Calculated properties

When the (001) surface of CsNaZnS2 [C2/c] (8.2 Å film) is calculated with DFT-HSE06, the calculated smallest direct gap is 3.002 eV. In experiments on bulk Pb4GeSe5 (alloy, Fm-3m), the band gap is 0.35 eV (300 K). When the (100) surface of Pb4GeSe5 [I4] (9.5 Å film) is calculated with DFT-HSE06, the calculated smallest direct gap is 1.653 eV. We ran HSE06+D3(BJ) on a sheet of In2Ga4Te5Se [Cm] (1 layer) and found that its calculated smallest direct gap is 2.146 eV and its hole mass (harmonic mean over directions) is 0.352 m_e. We ran r²SCAN+D3(BJ) on the (001) face of monoclinic ScSbO₄ [P2₁/c] (7.9 Å slab) and found that its calculated smallest direct gap is 2.687 eV. When bulk TaNO (P21/c) is measured, the smallest direct gap is 2.67 eV (powder, optical). We ran TASK on the (100) surface of beta-TaNO [P21/c] (14.7 Å film) and found that its calculated smallest direct gap is 2.475 eV. When In5P3Sb2 [C2] is calculated with DFT-HSE06, the calculated smallest direct gap is 0.771 eV. When SbAsO3 [P21/c] is calculated with HISS, the calculated smallest direct gap is 5.246 eV. We ran DFT-HSE06 on the (001) surface of LuBiO4 [P2/c] (10.8 Å film) and found that its calculated smallest direct gap is 2.439 eV.